{"compound": "hexagonal SZn", "system": "(11-20) surface plane, 7.7 Å thick", "observed": "bulk SZn (2H, P63mc): band gap = 3.91 eV (2 K, gap at Gamma)", "method": "HSE06@PBE", "calculated smallest direct gap [eV]": 3.869}
{"compound": "S4Se2Zr3", "space_group": "C2/m", "system": "two-dimensional crystal, thickness of 2 layers", "method": "PBE+D3(BJ)", "remark": "doubtful", "mean electron effective mass [m_e]": 0.45}
{"compound": "ClCsITl", "space_group": "P4mm", "system": "(110) surface plane, 6.8 Å thick", "method": "PET-OMat-S+D3(BJ) (machine-learned potential)", "surface energy [J/m2]": 0.14}
{"compound": "As2B3Sb", "space_group": "Imm2", "system": "(100) surface plane, 5.2 Å thick", "method": "revPBE", "work function [eV]": 5.21}
{"compound": "CdCl2", "space_group": "R-3m", "system": "two-dimensional crystal, thickness of 3 layers", "method": "HSE06@PBE", "ionization energy [eV]": 8.94}
{"compound": "CaFH", "space_group": "F-43m", "system": "(110) surface plane, 11.6 Å thick", "method": "HSE06@PBE", "calculated smallest direct gap [eV]": 5.296}
{"compound": "Sn4Si4C5Ge3", "space_group": "Pm", "system": "neutral Ge-on-Si antisite (site 2 of 4), 32-atom cell", "method": "GGA-PBEsol", "density of states within about 0.4 eV of the Fermi level [states/eV per atom]": 0.156}
{"compound": "Ge2SbScSe5", "space_group": "P3m1", "method": "HSE", "calculated smallest direct gap [eV]": 0.991}
{"compound": "Hg3Se2Te3Zn2", "space_group": "R3m", "system": "(11-20) surface plane, 4.5 Å thick", "method": "GGA-PBE", "electron affinity [eV]": 3.83}
{"compound": "Mn3MgC", "space_group": "Pm-3m", "method": "GGA-PBEsol", "lattice constant a [Å]": 3.843, "density [g/cm³]": 5.885, "mean distance to the nearest neighbour [Å]": 2.081, "mean distance from Mg to its 12 nearest neighbours [Å]": 2.717}
{"compound": "S3Sb2", "space_group": "C2/m", "system": "two-dimensional crystal, thickness of 2 layers", "method": "HSE06@PBE", "electron affinity [eV]": 4.58}
{"compound": "cubic AsGa", "system": "(110) surface plane, 12.2 Å thick", "observed": "surface energy = 0.76 J/m² (single crystal, (110) face, double cantilever beam)", "method": "SCAN", "remark": "doubtful: it includes the strain energy of another functional's geometry", "surface energy [J/m2]": 0.71}
{"compound": "zinc-blende GaP", "space_group": "F-43m", "system": "(110) surface plane, 5.8 Å thick", "observed": "ionisation energy = 5.95 eV ((110) face)", "method": "HSE06@PBE", "ionization energy [eV]": 5.81}
{"compound": "HfTi2GeO8", "space_group": "P2/m", "system": "neutral Ge-on-Ti antisite, 24-atom cell, from the pure elements", "method": "SevenNet-l3i5 (machine-learned potential)", "formation energy [eV]": 4.45}
{"compound": "ordered Ba0.5Sr0.5O", "space_group": "R-3m", "system": "(11-20) surface plane, 3.8 Å thick", "method": "GGA-PBE", "electron affinity [eV]": 1.28}
{"compound": "3R-MoSe2", "space_group": "R3m", "system": "sheet, 1 layer", "method": "PW91", "electron affinity [eV]": 3.79}
{"compound": "LaRu3SbSi", "space_group": "P-6m2", "system": "(11-20) surface plane, 11.5 Å thick", "method": "GGA-PBE", "remark": "doubtful: it includes the strain energy of another functional's geometry", "surface energy [J/m2]": 1.28}
{"compound": "In2Ga3As5", "space_group": "C2", "observed": "Ga0.6In0.4As (alloy, F-43m): band gap = 0.9 eV (polycrystal, direct, n-type, extrapolated to 0 K, optical absorption)", "method": "HSE06@PBE", "calculated band gap [eV]": 0.78}
{"compound": "KZn2Ga2", "space_group": "P4/nmm", "method": "SevenNet-l3i5 (machine-learned potential)", "volume [Å³/atom]": 22.6}
{"compound": "Sn4SSe2Te", "space_group": "Pmmm", "method": "PET-OMat-S (machine-learned potential)", "formation energy [eV/atom]": -0.38}
{"compound": "Ge3Si", "space_group": "P3m1", "system": "(11-20) surface, 10.0 Å film, hydrogen-capped", "method": "GGA-PBE", "calculated band gap [eV]": 1.13}
{"compound": "AgAl", "space_group": "P-6m2", "observed": "AgAl (R-3m): volume = 17.18 Å³/atom (diffraction)", "method": "GGA-PBE", "volume [Å³/atom]": 16.9}
{"compound": "Hf2O8TiV", "space_group": "P2/m", "system": "neutral vanadium-on-Hf antisite defect, 24-atom host supercell", "method": "r²SCAN+rVV10", "net spin moment of the cell [μB]": 3, "largest spin moment on one atom [μB]": 1.054}
{"compound": "GaIn3SSe3", "space_group": "P3m1", "system": "Br-for-Se substitution (site 2 of 3), 1 in every 12, with -1.5% equibiaxial strain parallel to (0001) in the ordered crystal's frame", "method": "PBE+D3(BJ)", "remark": "doubtful: the moment doesn't fit the electron count, so bands are partly filled on this k-mesh", "net spin moment of the cell [μB]": 0.556, "largest spin moment on one atom [μB]": 0.051}
{"compound": "zircon-type HfO4Si", "method": "GGA-PBE", "bulk modulus [GPa]": 213}
{"compound": "ordered Ta0.5Nb0.5C", "space_group": "P-6m2", "system": "(11-20) surface plane, 9.2 Å thick", "method": "GGA-PBE", "work function [eV]": 4.14}
{"compound": "Al7Cu", "space_group": "R-3m", "method": "GGA-PBE", "density of states within about 0.2 eV of the Fermi level [states/eV per atom]": 0.373}
{"compound": "Janus SSeSn", "system": "two-dimensional crystal, thickness of 2 layers", "method": "PBE+D3(BJ)", "mean distance to the nearest neighbour [Å]": 2.642, "height between the outermost atoms [Å]": 9.001, "mean spacing of the layers [Å]": 5.922}
{"compound": "Si11Sn", "space_group": "R3", "method": "DFT-LDA", "lattice constant a [Å]": 6.686, "lattice constant c [Å]": 19.16}
{"compound": "ZrCuSiAs", "space_group": "P4/nmm", "system": "(100) surface, 9.1 Å film", "method": "RPBE", "remark": "doubtful: it includes the strain energy of another functional's geometry", "surface energy [J/m2]": 1.40}
{"compound": "C3HfNbTa", "space_group": "Imm2", "method": "r²SCAN", "formation energy [eV/atom]": -0.88}
{"compound": "Be2PI", "space_group": "R3m", "system": "sheet, 1 layer", "method": "DFT-LDA", "remark": "doubtful", "ionization energy [eV]": 5.37}